optB86b-vdW run on niobium oxide diiodide (NbOI₂) (C2) finished: calculated energy gap = 0.83 eV; vs measured: NbOI2 (C2): optical gap = 1.74 eV (nanostructure, 100 nm, optical absorption)
hybrid DFT (HSE06) run on thortveitite-type cadmium pyrovanadate finished: calculated energy gap = 3.89 eV
DFT (PBEsol) run on ZnCdSiS₄ (Imma) finished: calculated energy gap = 0.50 eV
DFT (PBE) run on C49 titanium disilicide (Cmcm), (001) face, thickness t = 10.6 Å finished: calculated energy gap = 0.00 eV; vs measured: bulk TiSi2 (C49, Cmcm): band gap = 0 eV (metallic, no gap)